DFT results

Sn-site Sb in Mg2CoSn [P63/mmc] (1 in 8) was studied in DFT (r2SCAN), where its substitution energy E_sub equals -0.54 eV.
Within CAM-B3LYP, Mg4Ac8Ni4O23N [P4mm] (remark: doubtful: the cell's symmetry or starting geometry may have kept it from a lower structure) is found to have a theoretical energy separation between the highest filled and lowest empty states of 0.000 eV.
Sb substituting for Sn in a sheet of HfSnPtSe6 (1 in 4) was studied in hybrid DFT (HSE06), where its E_vac − E_VBM equals 5.67 eV.
Within r2SCAN+D3(BJ)-ATM, a neutral Cl vacancy (next to 1 Cs, 3 K and 2 Rb) in CsRbK2Cl4 [P2/m] (32-atom cell, from the pure elements) is found to have a defect formation energy of 4.94 eV.
Within PET-MAD-S 1.6 (machine-learned potential), the (100) surface of AuCu3 [I4/mmm] (3.7 Å film) is found to have a surface energy σ of 1.56 J m-2.
A neutral C vacancy (site 4 of 5) in Hf2Zr2MoC5 [R3m] (30-atom cell) was studied in MS-B86bl, where its mean density of states in a window of roughly ±0.4 eV centred on EF equals 0.224 states/eV per atom.
Within DFT (PBEsol), a (010)-oriented surface of RhNi3Si2 [Pmc21] (20.7 Å film) is found to have a mean density of states in a window of roughly ±0.2 eV centred on EF of 0.303 states/eV per atom.
A neutral P vacancy (next to 3 Al and 1 In) in InAl5P2Sb4 [P1] (36-atom cell, from the pure elements) was studied in hybrid DFT (HSE06) (remark: doubtful: it includes the strain energy of another functional's geometry), where its defect formation energy equals 3.52 eV.
A (100)-oriented surface of AgCuIn2Se4 [I-42m] (8.9 Å film) was studied in DFT (PBEsol), where its theoretical direct band gap equals 0.322 eV. In experiments on AgCuIn2Se4 (alloy, I-42d), the band gap is 1.09 eV (film, 300 K, optical transmission).
Within DFT-LDA, a neutral Ba vacancy (next to 2 Cu and 10 Ge) in Ba2CuGe3 [Fmmm] (24-atom cell, from the pure elements) (remark: doubtful: it includes the strain energy of another functional's geometry) is found to have a defect formation energy of 3.63 eV.
Within DFT (r2SCAN), a (11-20)-oriented surface of In [P63/m] (8.8 Å film) is found to have a surface energy σ of 0.30 J m-2. In experiments on In (I4/mmm), the mean surface energy is 0.674 J/m² (high temperature, near melting point).
A (100)-oriented surface of KGdTe4 [P4/nbm] (6.7 Å film) was studied in HSE12s, where its EA equals 3.91 eV.
Within hybrid DFT (HSE06), the (100) surface of AlB2P2As [I-4m2] (3.4 Å film) is found to have a theoretical direct band gap of 2.271 eV.
A (110)-oriented surface of ErZn2 [Imma] (3.7 Å film) was studied in MACE-MPA-0 (machine-learned potential), where its surface energy σ equals 1.27 J m-2.
Within optB88-vdW, Mg-site Bi in wolframite-type MgWO4 [P2/c] (1 in 4) is found to have a M_tot per cell of 0.994 μB and a max. atomic spin moment ms of 0.312 μB.
Mo5RuPtAl [Pmm2] was studied in hybrid DFT (HSE06), where its mean density of states in a window of roughly ±0.4 eV centred on EF equals 0.450 states/eV per atom.
Li2HfCl6 [R-3] was studied in DFT (PBEsol), where its hole conductivity effective mass (directional harmonic mean) equals 1.757 m0.
Within BEEF-vdW, a (101)-oriented surface of Zr4AuGa [P4/mcc] (8.4 Å film) is found to have an E_vac − EF of 3.81 eV.
A neutral Se vacancy (next to 3 Ag, 1 As and 2 Sn) in Ag2SnAsSe4 [P1] (32-atom cell, from the pure elements) was studied in DFT (PBEsol), where its defect formation energy equals 1.10 eV.
Within r2SCAN+SOC, a (110)-oriented surface of RuPdAs [F-43m] (12.1 Å film) (remark: doubtful: it includes the strain energy of another functional's geometry) is found to have a surface energy σ of 1.49 J m-2.
Within EV93, the (001) surface of Fe2Co3Pt4 [C2/m] (15.0 Å film) is found to have an E_vac − EF of 3.87 eV.
Within DFT (r2SCAN), Ti-site Mn (6-fold site) in Ti2Ni [Fd-3m] (1 in 16) is found to have a mean density of states in a window of roughly ±0.4 eV centred on EF of 1.227 states/eV per atom, a DOS spin polarization near EF of 11.75 %, a M_tot per cell of 0.510 μB and a max. atomic spin moment ms of 3.279 μB.
β-Nb2C [P-31m] was studied in DFT (r2SCAN), where its mean density of states in a window of roughly ±0.4 eV centred on EF equals 0.451 states/eV per atom.
Within optPBE-vdW, YLu3Si4 [Cm] is found to have a formation energy from the elements of -0.76 eV atom⁻¹.